Simulation summary

Calculations on La2O6ScTi in I4/m with PW91 yield a calculated band gap of 0.00 eV.

Calculations on tetragonal BaTiO3 in P4mm (+1.6% biaxial strain in the (110) plane, other dimensions held) with DFT (r2SCAN) yield a calculated band gap of 2.18 eV. Measurements on unstrained BaTiO3 (tetragonal, P4mm) find a band gap of 3.3 eV.

Calculations on Ca3Mn2O7 in Cmcm (-3.6% (001) biaxial strain) with DFT-PBEsol yield a calculated band gap of 0.20 eV. Experimentally, unstrained Ca3Mn2O7 (Cmc21) has a band gap of 1.29 eV (polycrystal, 295 K, diffuse reflectance).

Calculations on InGaAl2N4 in P3m1 with GW (G0W0 from PBE) yield a calculated band gap of 2.15 eV.

Calculations on Al5Cu6 in C2/c (+3% (001) biaxial strain) with DFT (LDA) yield a calculated band gap of 0.00 eV.

With optB86b-vdW, we obtain for B2InSb3 in P-6m2 a calculated band gap of 0.00 eV.

Calculations on PdPtSe4 in P2_1/c (pressurized to 0.5 GPa) with rev-vdW-DF2 yield a calculated band gap of 0.00 eV.

With GFN1-xTB (tight binding), we obtain for AlB7N8 in Cm (+3% biaxial strain in the (001) plane) a calculated band gap of 4.07 eV.

Calculations on NiCdTi2O6 in R3 with r2SCANh yield a calculated band gap of 3.93 eV.

Calculations on BiNa2O4Sb in C2 (ordered, space group C2, 100% unlike pairs) with DFT-PBE yield a calculated band gap of 1.23 eV.

With RPBE, we obtain for ordered KCl0.5Br0.5 in P4/mmm (pressurized to 4.5 GPa) a calculated band gap of 5.49 eV.

Calculations on ordered Hf0.5Zr0.5O2 in R-3m with DFT-PBEsol yield a calculated band gap of 3.34 eV.

Calculations on zinc selenide in P6_3mc (at the lattice parameters of ZnS) with DFT-PBE yield a calculated band gap of 2.07 eV. Experimentally, unstrained ZnSe (wurtzite, P63mc) has a band gap of 2.8 eV (0 K, direct).

With HSEsol, we obtain for delafossite copper indium oxide a calculated band gap of 1.47 eV.

With DFT-PBEsol, we obtain for CdSe3Te4Zn6 in R3m (remark: doubtful: the gap is so narrow that the bands may be crossed or inverted) a calculated band gap of 0.08 eV.

With DFT-PBE, we obtain for Al2N7Sc4Y in I4mm (biaxially strained by -2.4% in the (100) plane, cell otherwise fixed) a calculated band gap of 0.00 eV.

With GW (G0W0 from PBE), we obtain for GeHfO8Si2 in P-1 a calculated band gap of 4.97 eV.

With DFT-PBEsol, we obtain for ordered Sn0.5Ge0.5 in R3m a calculated band gap of 0.00 eV.

With DFT (r2SCAN), we obtain for GeO6SiW in P2 (pressurized to 9 GPa) a calculated band gap of 2.73 eV.

Calculations on Ga3P2Sb in I-4m2 (-4.5% (110) biaxial strain) with TASK yield a calculated band gap of 0.86 eV. When Ga3P2Sb (alloy, F-43m) is measured, the band gap is 1.7 eV (film, spectroscopic ellipsometry).

With DFT-PBEsol, we obtain for an atomically thin sheet of NbS2Se2W (-1% uniaxial strain along the shortest lattice vector) a calculated band gap of 0.00 eV.

With HSE06@PBE, we obtain for ordered MoS1.25Se0.75 in P3m1 a calculated band gap of 0.97 eV.

With PBE0@PBE, we obtain for ordered AlP0.25As0.75 in Cm a calculated band gap of 3.02 eV.

With DFT-PBE, we obtain for ordered Hf0.6Ti0.4N in R-3m (+1% axial strain along [11-20] at fixed cross-section) a calculated band gap of 0.00 eV.